DFT results

Cu2SnTe3 in Imm2, +1% biaxial strain in the (010) plane by r²SCAN -> average volume per atom 29.1 Å³/atom
Rb2ZnSnTe4 in I-42m, -1.5% uniaxial strain along [001], other dimensions held by HSE06 -> computed energy band gap 1.57 eV
PtNi4 in I4/mmm, spins ferromagnetic by PBEsol -> density of states within about 0.4 eV of the Fermi energy 1.569 states/eV per atom, spin polarisation in the vicinity of the Fermi level -53.98 %, maximum local spin moment 0.658 Bohr magnetons
GaAl4As4Sb in I-4m2 by PBEsol -> computed energy band gap 0.83 eV
NpBr3 (neptunium bromide) in No. 176, (0001) biaxial strain, ε = +1.6% by HSE03 -> average volume per atom 30.9 Å³/atom [observed: unstrained NpBr3 (P63/m): volume = 29.73 Å³/atom (diffraction)]
rutile SnO2 in No. 136, (100) biaxial strain, ε = +1.5% by PBEsol -> mh* (harmonic average over directions) 1.622 m₀, ΔE vs. the undeformed cell 4.360 meV atom⁻¹, half-trace of the in-plane stress tensor (compression negative) 3.809 GPa
NiPtIn3 intermetallic in No. 10 by r²SCAN -> Ni-site bond length averaged over the 10 nearest neighbours 2.799 Å
C4H3F2N in No. 61, under an applied pressure of 2 GPa by rVV10 -> mh* (harmonic average over directions) 2.068 m₀
CsPbInBr5Cl in No. 1 by HSE06 -> computed lowest direct band-gap energy E_dir 3.908 eV
Cs2LaYO4 (cesium lanthanum yttrium oxide) in No. 10 by SevenNet-0+D3(BJ) (machine-learned potential) -> G_Hill 34.44 GPa, Young's modulus E in the Hill approximation 89.58 GPa, ν (Hill average) 0.300, longitudinal sound velocity vl (polycrystalline) 4.528 km s⁻¹, vt (polycrystal) 2.419 km s⁻¹, elastic Debye temperature θD 298.0 K
CrF6 (chromium fluoride) in No. 148, under an applied pressure of 4 GPa by HSE06+BSE -> binding energy E_bind of the lowest momentum-direct exciton 2.186 eV, E_opt (first bright exciton) 2.338 eV
Be2Hf intermetallic in No. 191, ε_[11-20] = +2.25%, uniaxial by PET-MAD-S 1.6 (machine-learned potential) -> average volume per atom 13.3 Å³/atom
Pd6NiAu intermetallic in No. 123, FM ordering by r²SCAN -> ΔHf -0.02 eV atom⁻¹
BaPtN (barium platinum nitride) in No. 131, under +4.5% shear between [100] and [001] by PBEsol -> density of states within about 0.2 eV of the Fermi energy 0.283 states/eV per atom, ΔE vs. the undeformed cell 4.338 meV atom⁻¹, shear stress τ 1.519 GPa
ZnRhTe (zinc rhodium telluride) in No. 216 by SOGGA -> elastic stiffness constant C44 24.00 GPa, ν (Hill average) 0.419, longitudinal sound velocity vl (polycrystalline) 4.221 km s⁻¹, vt (polycrystal) 1.579 km s⁻¹, elastic Debye temperature θD 201.5 K
ZnHgV2O7 (zinc mercury vanadium oxide) in No. 5, ordered C2 structure with 33% unlike-atom pairs by PET-MAD-S 1.6 (machine-learned potential) -> highest Γ-point phonon frequency of the simulation cell 902.8 cm-1, energy per atom referenced to the C2-ordered phase with 100% unlike pairs 28.43 meV atom⁻¹
SbTeSe3 in No. 11 by PBEsol+D3 -> power reflection coefficient at 589 nm 42.19 %, refractive index at 589 nm 2.947, extinction coefficient κ (λ = 589 nm) 2.194, refractive index at 193 nm 1.128, extinction coefficient κ (λ = 193 nm) 1.515
CrTa4NbGe6 in P2/m by HSE06 -> computed energy band gap 0.00 eV
Sn3Pb3STe5 in No. 8 by PET-OMat-S (machine-learned potential) -> ΔHf -0.36 eV atom⁻¹
FeCoSi (iron cobalt silicide) in No. 194 by PBEsol (remark: without LO-TO splitting) -> maximum zone-center phonon frequency (no LO-TO splitting) 410 cm-1
Ga2Al3As4Sb in No. 44 by PBEsol -> longitudinal sound velocity vl (polycrystalline) 5.132 km s⁻¹, vt (polycrystal) 2.915 km s⁻¹, elastic Debye temperature θD 334.5 K
cubic perovskite KNbO3, under an applied pressure of 4 GPa by HSE06+BSE -> RI at 589 nm (incl. excitons) 2.587 [observed: KNbO3 (Amm2) at ambient pressure: refractive index = 2.33 (at 633 nm)]
PdZn7 intermetallic in No. 225 by r²SCAN -> density of states within about 0.2 eV of the Fermi energy 0.222 states/eV per atom
PdAl2 intermetallic in No. 225, (110) biaxial strain, ε = -0.5% by HSE06 -> computed energy band gap 0.00 eV